Calculated properties

Within rev-vdW-DF2, ordered FeSe0.5Te0.5 (space group P4mm) (-2.4% biaxial strain in the (001) plane) is found to have a total magnetic moment per atom of 0.91 μB per atom.
Within PBEsol, lithium manganese cobalt phosphide (Li2MnCoP2) (space group P-4m2) (-1% biaxial strain in the (001) plane) (remark: without LO-TO splitting) is found to have a highest phonon wavenumber at q = 0 (without LO–TO splitting) of 431 cm⁻¹.
Within PBEsol, columbite-type SnO2 is found to have a volume of 11.9 Å^3/atom. In the lab, SnO2 (P42/mnm) shows a volume of 11.97 Å³/atom (diffraction).
Within r²SCAN+D3(BJ), BiSb3Se3Te3 (space group R3m) (-1.5% biaxial strain in the (001) plane) is found to have a strain energy E_s of 3.779 meV atom⁻¹ and an average in-plane stress (tensile positive) of -1.343 GPa.
Mg2Zn3O5 (space group I-4m2) (-0.75% uniaxial strain along [001]) was studied in PBEsol, where its a equals 3.247 Å, its lattice parameter c equals 22.48 Å, its calculated density equals 4.550 g/cc, its avg. NN distance r_NN equals 1.972 Å, its shortest Zn–X distance (X in the first shell) equals 1.974 Å and its distance from zinc to the furthest atom in its first coordination sphere equals 1.978 Å.
rubidium nitride (RbN2) (space group I4/mmm) (-1.5% biaxial strain in the (100) plane) was studied in r2SCAN, where its volume equals 21.1 Å^3/atom.
TaRu3 intermetallic (space group Pm-3m) (+1% uniaxial strain along [110]) was studied in LDA, where its calculated band gap E_g equals 0.00 eV.
Within PBE, yttrium aluminum nitride (YAlN2) (space group Pmmn) (remark: doubtful) is found to have a CBM effective mass of 0.34 m₀.
HfGeO4 (space group Cmmm) (-1% biaxial strain in the (001) plane) was studied in LDA, where its a equals 6.390 Å, its lattice constant b equals 6.510 Å, its lattice parameter c equals 3.043 Å, its calculated density equals 8.267 g/cc, its avg. NN distance r_NN equals 1.912 Å and its shortest O–X distance (X in the first shell) equals 1.855 Å.
Within PET-MAD-S 1.6 (machine-learned potential), Ga2In4P3As3 (space group Cm) is found to have a volume of 25.1 Å^3/atom.
In2Bi intermetallic (space group P6/mmm) was studied in r2SCAN (remark: doubtful), where its density of states N(E) averaged over approximately E_F ± 0.2 eV equals 0.392 states/eV per atom.
SnGeSe2 (space group R3m) was studied in HSE06@PBE (remark: doubtful: the step to a band edge, which was taken from another method's bands, may not hold here), where its calculated band gap E_g equals 0.31 eV.
Within PBE+D3(BJ), In2SeS (space group P-3m1) (+1% biaxial strain in the (0001) plane, other dimensions held) is found to have a hole effective mass (harmonic mean over directions) of 0.160 m₀, a strain energy E_s of 1.032 meV atom⁻¹ and an average in-plane stress (tensile positive) of 0.885 GPa.
Within PBEsol, SrRh2 (space group Fd-3m) is found to have a density of states N(E) averaged over approximately E_F ± 0.2 eV of 1.179 states/eV per atom.
Within rev-vdW-DF2, In8Te2Se3S3 (space group Cm) is found to have a ΔH_f of -0.46 eV/atom.
Within SevenNet-l3i5+D3(BJ) (machine-learned potential), beta-Ge3N4 (started as P63/m) is found to have a ΔH_f of -0.19 eV/atom. Experimentally, Ge3N4 (phase not stated) has a formation enthalpy of -65.3 kJ/mol (298 K).
magnesium lead oxide (MgPbO2) (space group P4mm) (at 3 GPa) was studied in PBEsol, where its calculated band gap E_g equals 1.32 eV.
Within PBE, Ta3AlC2 (space group P63/mmc) (+3% uniaxial strain along [0001], other dimensions held) is found to have a calculated band gap E_g of 0.00 eV.
Within PBE, tantalum niobium phosphide (TaNb2P3) (space group I4/mmm) (at 8 GPa) is found to have a density of states N(E) averaged over approximately E_F ± 0.2 eV of 0.705 states/eV per atom.
Within MACE-MPA-0 (machine-learned potential), Mn2FeCo intermetallic (space group P4/mmm) (-2% uniaxial strain along [001]) is found to have a volume of 11.6 Å^3/atom.
silver tantalum niobium oxide (Ag2TaNbO6) (space group C2) was studied in PBE, where its CBM effective mass equals 0.71 m₀.
Within RPBE+D3, a freestanding sheet of AlBN2 is found to have an E_vac − E_VBM of 5.19 eV.
GeCO4 (space group F-43m) was studied in PBE+U (remark: doubtful), where its hole effective mass (harmonic mean over directions) equals 1.944 m₀.
Within PBE, L10 GaMn (space group P4/mmm) (at 3 GPa) is found to have a total magnetic moment per atom of 1.22 μB per atom.
Within Tersoff (force field), ordered Ge0.1Si0.9 (space group R3m) (-1.5% biaxial strain in the (0001) plane) is found to have a strain energy E_s of 6.136 meV atom⁻¹ and an average in-plane stress (tensile positive) of -3.285 GPa.
Within PBE, PtCu3Al8 (space group C2) is found to have a calculated density of 5.433 g/cc, an avg. NN distance r_NN of 2.534 Å, an a of 7.761 Å, a lattice constant b of 6.082 Å, a lattice parameter c of 7.956 Å and a ∠(a, c) of the conventional cell of 101.7 degrees.
Within LDA, Y2HfSiO7 (space group Cm) (+1% uniaxial strain along [001]) is found to have an a of 6.733 Å, a lattice constant b of 9.021 Å, a lattice parameter c of 5.174 Å, a calculated density of 5.337 g/cc, an avg. NN distance r_NN of 1.841 Å and a shortest Si–X distance (X in the first shell) of 1.630 Å.
Within PBEsol, calcite-type GaBO3 (-1.5% uniaxial strain along [1-100], other dimensions held) (remark: doubtful) is found to have a hole effective mass (harmonic mean over directions) of 1.341 m₀.
Within MACE-MPA-0 (machine-learned potential), Ge5Si7 (space group Cm) is found to have a ΔH_f of 0.01 eV/atom.
AlIn3P2N2 (space group Ima2) was studied in PBE, where its calculated band gap E_g equals 0.00 eV.
Within SevenNet-0 (machine-learned potential), ordered In0.75Ga0.25N (space group P3m1) is found to have a ΔH_f of -0.04 eV/atom.
Within HSE06@PBE, indium gallium aluminum nitride (In2GaAl3N6) (space group Cm) is found to have a calculated band gap E_g of 2.85 eV.